{"compound": "ScAg5", "space_group": "C2/m", "method": "PBEsol", "mean atomic volume [Å³/atom]": 17.3}
{"compound": "Fe3NiN4", "space_group": "P-43m", "method": "PBEsol", "remark": "doubtful: two programs disagree under PBEsol", "E_form [eV atom⁻¹]": -0.13}
{"compound": "BaSrHgGe", "space_group": "No. 216", "method": "SevenNet-l3i5 (machine-learned potential)", "mean atomic volume [Å³/atom]": 33.0}
{"compound": "In2Sc3Ga2N7", "space_group": "I4mm", "method": "MACE-MPA-0 (machine-learned potential)", "frequency of the lowest Γ-point optical mode (negative values denote imaginary frequencies) [1/cm]": -172.2}
{"compound": "In₄GaB₂P₇", "space_group": "No. 44", "system": "+1% biaxial strain parallel to (010)", "method": "HSE12", "computed smallest direct gap [eV]": 1.287, "50th-percentile optical transition energy [eV]": 5.266}
{"compound": "Na₂ZrSeO₆", "space_group": "No. 148", "system": "+2% biaxial strain parallel to (0001)", "method": "PBEsol", "energy relative to the unstrained structure [meV per atom]": 7.593, "mean biaxial stress (tension positive) [GPa]": 5.667}
{"compound": "Ta₆Mo", "space_group": "No. 139", "system": "pressurized to 3 GPa", "method": "LDA (VWN)", "DOS within ~0.2 eV of EF [states/eV per atom]": 1.188}
{"compound": "Fe₅Pb", "space_group": "No. 164", "system": "ferromagnetic order", "method": "LDA", "DOS within ~0.2 eV of EF [states/eV per atom]": 0.711, "spin polarisation of the electronic states near the Fermi level [%]": -22.48, "largest on-site spin moment [μ_B]": 2.448}
{"compound": "NiAs-type AlAs", "space_group": "No. 194", "system": "-2% biaxial strain parallel to (0001)", "method": "AM05", "remark": "doubtful", "energy relative to the unstrained structure [meV per atom]": 6.417}
{"compound": "chalcopyrite CuGaSe2", "space_group": "I-42d", "system": "-0.8% biaxial strain in the (110) plane", "measured": "unstrained CuGaSe2 (I-42d): volume = 21.76 Å³/atom (293 K, diffraction)", "method": "SevenNet-0 (machine-learned potential)", "mean atomic volume [Å³/atom]": 22.4}
{"compound": "Co₄CuSn₅", "space_group": "No. 123", "method": "PBEsol+DMFT", "largest local d moment surviving at long times in the paramagnet [μ_B]": 0.343, "largest instantaneous d-shell magnetic moment [μ_B]": 1.367, "quasiparticle mass renormalisation": 1.542}
{"compound": "Cs₂Te₃", "space_group": "No. 36", "system": "+2% [100] uniaxial strain", "method": "r2SCAN", "a [angstrom]": 8.883, "b-axis lattice constant [angstrom]": 12.24, "lattice constant c [angstrom]": 8.728, "mass density [g/cm³]": 4.538, "nearest-neighbor distance averaged over all atoms [angstrom]": 3.221, "shortest center-to-vertex distance in the Cs coordination polyhedron [angstrom]": 3.833}
{"compound": "Ta₂CrMn₃", "space_group": "No. 166", "system": "parallel spin configuration", "method": "r²SCAN+SOC", "computed band-gap energy [eV]": 0.00}
{"compound": "3R-TaSe2", "space_group": "R3m", "method": "HISS", "DOS within ~0.2 eV of EF [states/eV per atom]": 0.629, "mean carrier speed at the Fermi energy [10⁵ m/s]": 3.373}
{"compound": "Mg₃RuPd₂InPb₂", "space_group": "No. 38", "method": "PBEsol", "Debye temperature from elastic constants [K]": 224.2}
{"compound": "MgCd₂Te₃", "space_group": "No. 8", "system": "Cm ordered phase", "method": "HSE06", "computed band-gap energy [eV]": 2.00}